Calculated properties

Al4GaYN6 in Cm, No. 8, +4.5% equibiaxial strain in (100) by GGA-PBE -> conduction-band effective mass 0.29 m0
Cd7S5Se2 in R3m, No. 160, +1% uniaxial deformation along [1-100] by GGA-PBEsol -> conduction-band effective mass 0.09 m0
Cd2ZrTiO6 in R3 by SevenNet-0 (machine-learned potential) -> mean atomic volume 13.0 Å³ per atom
GeBi2Sb2Te7 in P3m1, No. 156 by vdW-DF-cx (remark: doubtful: the gap is so narrow that the bands may be inverted) -> harmonic mean of the directional hole effective masses 0.070 m0
Al2SeS in Pmn21 by HSE06@PBE -> calculated smallest valence-to-conduction band gap at the same k-point 2.479 eV
Tl2MgAs2 in R-3m, No. 166 by GGA-PBE -> compression modulus 33 GPa
TlZnCuSb2 in Pmmm, No. 47 by GGA-PBEsol (remark: doubtful: it includes the strain energy of another functional's geometry) -> formation energy from the elements 0.18 eV atom⁻¹
BiSb in Pm-3m by PET-OMAD-S (machine-learned potential) -> mean atomic volume 28.0 Å³ per atom
polar orthorhombic hafnia in Pca21, No. 29, +2.4% uniaxial deformation along [100] by revTPSS -> calculated Eg 4.46 eV; vs experimental value: unstrained HfO2 (P21/c): band gap 5.9 eV
FePtNi in P3m1 by EAM (force field) -> mean atomic volume 12.1 Å³ per atom
BST50 in P4/mmm, No. 123, -1.6% uniaxial deformation along [110] by rigid-ion Morse (force field) -> mean atomic volume 12.4 Å³ per atom
TaNbO5 in P2/m by r²SCAN -> harmonic mean of the directional hole effective masses 1.727 m0
Ge3Si in P3m1, No. 156, [1-100]–[0001] shear strain: +5.4% by MS2 -> calculated smallest valence-to-conduction band gap at the same k-point 0.330 eV
In2LaBO6 in R32, No. 155, with the lattice vectors of LaGa2BO6 by HSE -> calculated Eg 2.38 eV
MnCd2Te3 in Cm, No. 8 by PET-OMat-S (machine-learned potential) -> mean atomic volume 34.8 Å³ per atom
TaW in Cmm2 by GGA-PBEsol -> a 3.198 Å, b lattice parameter 4.581 Å, unit-cell parameter c 13.56 Å, calculated density 18.29 g/cc, average nearest-neighbor distance 2.740 Å